compound  space group  system  measured  method  remark  result
Mo<sub>2</sub>AlC MAX phase  -  point defect B<sub>i</sub>  -  DFT-r2SCAN  -  E<sub>b</sub> of one added B atom -1.49 eV; relaxation volume of one B interstitial 9.1 Å3; B-induced change in net cell magnetic moment (one atom added) 0.00 μB
Y<sub>4</sub>ZrN<sub>5</sub>  #87  point defect He<sub>i</sub>  -  DFT-r2SCAN  -  E<sub>b</sub> of one added He atom -2.48 eV; relaxation volume of one He interstitial 4.7 Å3; He-induced change in net cell magnetic moment (one atom added) 0.00 μB
MgZn<sub>2</sub>S<sub>3</sub>(100) surface  #43  -  -  r2SCAN+rVV10  -  surface energy 0.70 J m⁻²
Hf<sub>5</sub>Al<sub>3</sub>C(10-10) surface  #193  -  -  RPBE  on (10−10), next to Al and Hf  dissociative chemisorption energy of H<sub>2</sub>O with fragments on neighbouring sites at the RPBE level -1.99 eV
Zn<sub>2</sub>TeS  #8  -  -  derived from HSE06, and from the study of doping limits (r2SCAN, against HSE06's band edges)  -  width of the Fermi-level window between the doping limits 2.59 eV
cadmium polonide  #216  -  volume = 37.01 Å³/atom (diffraction)  DFT-r2SCAN  -  V/N 38.4 Å3/atom
Na<sub>2</sub>Ni(C<sub>3</sub>H<sub>2</sub>O<sub>3</sub>N<sub>3</sub>)<sub>4</sub>·6H<sub>2</sub>O  #2  -  -  r2SCAN+rVV10  -  V/N 8.9 Å3/atom
RbLa<sub>2</sub>CuSe<sub>4</sub>  #63  -  -  DFT-HSE06  -  theoretical smallest direct band-gap energy E<sub>g</sub>,dir 1.98 eV; theoretical energy gap including spin-orbit interaction 1.85 eV; crystal density 5.18 g/cc; E<sub>compound</sub> − E<sub>competing</sub> phases -13 meV/atom
Y<sub>2</sub>SiP  #63  -  -  DFT-r2SCAN  -  V/N 22.5 Å3/atom
CaPd<sub>4</sub>Ga<sub>6</sub>  #187  -  -  DFT-r2SCAN  -  magnetic moment 0.00 μB per atom
Hf<sub>4</sub>O(001) surface  #10  -  -  r2SCAN+rVV10  -  surface energy 1.90 J m⁻²
MgZnO<sub>2</sub>(120) surface  #33  -  -  DFT-r2SCAN  -  IP 5.73 eV
Ba3Sc2O5Te  P4/mmm  neutral O vacancy, O-rich  -  DFT-r2SCAN  -  formation energy E<sub>f</sub> 6.67 eV
Y2MnSi2  C2/m  -  -  DFT-r2SCAN  -  largest site-resolved magnetic moment 3.47 μB; net magnetization 0.00 T; abs((N_↑ − N_↓)/(N_↑ + N_↓)) at E<sub>F</sub> 0.00 %; lowest energy among non-FM spin configurations, referenced to FM -146 meV per magnetic atom
MgAg<sub>3</sub>Au<sub>2</sub>(11-23) surface  #155  -  -  DFT-r2SCAN  -  surface energy 1.01 J m⁻²
Li<sub>2</sub>Pd<sub>13</sub>  #2  -  -  DFT-r2SCAN  -  G 53 GPa; elastic modulus (E) 144 GPa
Nd2IrCu  P21/m  neutral Cu vacancy  -  DFT-r2SCAN  4f moments left out  vacancy-induced Δμ<sub>tot</sub> 0.00 μB
Sc4V2O9  P-3c1  (01-12) surface  -  r2SCAN+U  with the H2O split  adsorption energy of H<sub>2</sub>O at a cation site -1.51 eV; CO adsorption energy minus H<sub>2</sub>O adsorption energy on a metal/metalloid cation 0.63 eV
Mg<sub>3</sub>ZnTe<sub>4</sub>  #215  -  -  DD-r2SCANH with spin-orbit coupling  -  theoretical bandgap 3.12 eV
Y3Rh  Pnma  -  -  DFT-r2SCAN  -  crystal density 5.63 g/cc; E<sub>compound</sub> − E<sub>competing</sub> phases -7 meV/atom; atomization energy per atom 4.97 eV/atom; DOS at the Fermi level 0.91 per eV per atom
Bi3Se2  R-3m  (01-15) surface  -  r2SCAN+rVV10  -  electron work function 4.24 eV
Ti<sub>8</sub>Mo<sub>2</sub>Ir  #12  -  -  DFT-r2SCAN  -  E<sub>f</sub> -0.26 eV/atom
V<sub>5</sub>Si<sub>4</sub>(110) surface  #92  -  -  DFT-r2SCAN  -  electron work function 4.75 eV
o-CsCu<sub>5</sub>S<sub>3</sub>  -  -  -  DFT-r2SCAN  -  magnetic moment 0.00 μB per atom